{"compound": "barium calcium magnesium oxide (BaCa2MgO)", "space_group": "P4/mmm", "system": "fixed BaSr2MgO cell", "method": "WC", "lowest optical phonon at the zone centre (negative if imaginary) [cm⁻¹]": -102.2}
{"compound": "In5GaSe3S3", "space_group": "P3m1", "method": "rVV10", "bulk modulus [GPa]": 30}
{"compound": "Ge3C", "space_group": "R-3m", "system": "+2.4% biaxial strain in the (0001) plane", "method": "MACE-MPA-0 (machine-learned potential)", "volume [Å³ per atom]": 17.9}
{"compound": "magnesium cadmium mercury sulfide (MgCdHg2S4)", "space_group": "Pm", "method": "DFT-PBEsol", "lowest optical phonon at the zone centre (negative if imaginary) [cm⁻¹]": 24.10}
{"compound": "Ba2PbS2SrTe2", "space_group": "P2/m", "method": "DFT (r2SCAN)", "highest zone-centre vibration of the computed cell [cm⁻¹]": 179.4}
{"compound": "silver boride (Ag2B)", "space_group": "Pnnm", "method": "PET-OMat-S (machine-learned potential)", "bulk modulus [GPa]": 99}
{"compound": "strontium lanthanum selenide (SrLa2Se3)", "space_group": "P-3m1", "method": "DFT-PBEsol", "remark": "without LO-TO splitting", "highest zone-center phonon [cm⁻¹]": 193}
{"compound": "potassium rubidium beryllium antimonide (K3RbBeSb2)", "space_group": "R3m", "method": "r²SCAN+D3(BJ)", "formation energy [eV per atom]": -0.48}
{"compound": "ordered Mg0.75Cd0.25O", "space_group": "P-43m", "method": "vdW-DF3-opt1", "bulk modulus [GPa]": 116}
{"compound": "In2Al2P3As", "space_group": "R3m", "method": "DFT-PBEsol", "remark": "without LO-TO splitting", "highest zone-center phonon [cm⁻¹]": 435}
{"compound": "titanium niobium cobalt silicide (TiNbCoSi2)", "space_group": "I-4m2", "system": "under an applied pressure of 7.5 GPa", "method": "hybrid DFT (HSE06)", "magnetic moment [μB per atom]": 0.51}
{"compound": "strontium vanadium fluoride (SrVF6)", "space_group": "R-3m", "system": "biaxially strained by +2% in the (11-20) plane", "method": "DFT (r2SCAN)", "volume [Å³ per atom]": 12.9}
{"compound": "ordered Mg0.75Hg0.25S", "space_group": "P-43m", "method": "hybrid DFT (HSE06)", "calculated band gap [eV]": 3.00}
{"compound": "NbRuIrCo", "space_group": "Pmmm", "system": "+1.6% biaxial strain in the (001) plane, other dimensions held", "method": "DFT (r2SCAN)", "mean distance to the nearest neighbour [Å]": 2.714, "shortest distance from Nb to its first shell of neighbours [Å]": 2.714, "longest distance from Nb to its first shell of neighbours [Å]": 2.725}
{"compound": "Mg4Au4Cd3Ga", "space_group": "P-43m", "method": "MACE-MPA-0 (machine-learned potential)", "bulk modulus [GPa]": 51}
{"compound": "intermetallic CaPt3Al2", "space_group": "P6/mmm", "method": "MS-PBEl", "remark": "doubtful", "density of states within about 0.4 eV of the Fermi level [states/eV per atom]": 0.258}
{"compound": "ordered AlAs0.8Sb0.2", "space_group": "R3m", "system": "fixed Ga5As4Sb cell", "method": "GW (G₀W₀@PBE)", "calculated band gap [eV]": 1.25}
{"compound": "intermetallic ScZrRh2", "space_group": "Fm-3m", "method": "DFT-PBEsol", "formation energy [eV per atom]": -0.88}
{"compound": "Al5As6In2Sb", "space_group": "R3m", "system": "-2.25% equibiaxial strain in (0001), other strain components zero", "method": "DFT-PBEsol", "lowest optical phonon at the zone centre (negative if imaginary) [cm⁻¹]": 22.28}
{"compound": "LiAlTe2 (lithium aluminum telluride)", "space_group": "I-42d", "method": "optB88-vdW", "volume [Å³ per atom]": 30.3}
{"compound": "AlB7N8", "space_group": "P3m1", "system": "biaxially strained by -1% in the (0001) plane", "method": "GFN1-xTB (tight binding)", "volume [Å³ per atom]": 6.4}
{"compound": "HfO2", "space_group": "P42/nmc", "system": "at 7.5 GPa", "method": "DFT-PBEsol", "remark": "without LO-TO splitting", "highest zone-center phonon [cm⁻¹]": 696, "measured": "HfO2 (P21/c) at ambient pressure: highest zone-centre phonon 773 cm⁻¹ (Raman scattering)"}
{"compound": "AlN (aluminum nitride)", "space_group": "Fm-3m", "system": "-3% equibiaxial strain in (110), other strain components zero", "method": "DFT (LDA)", "calculated smallest direct gap [eV]": 6.616, "measured": "AlN (F-43m): smallest direct gap 5.93 eV (film, spectroscopic ellipsometry)"}
{"compound": "Sc3AgAl3Ge2", "space_group": "P-62m", "method": "PET-OMAD-S (machine-learned potential)", "formation energy [eV per atom]": -0.62}